With HSE06+D3, we obtain for β-Ge₃N₄ an enthalpy of formation of -0.2 eV per atom. In experiments on Ge3N4 (phase not stated), the formation enthalpy is -15.7 kcal/mol, or -0.0973 eV/atom (298 K).
Calculations on Ba3NiTa2O9 (space group P-3m1) with r²SCAN+U yield a unit-cell parameter a of 5.764 angstrom and a length of lattice vector c of 7.091 angstrom. Experimentally, it has a = 5.755, c = 7.075 Å (diffraction).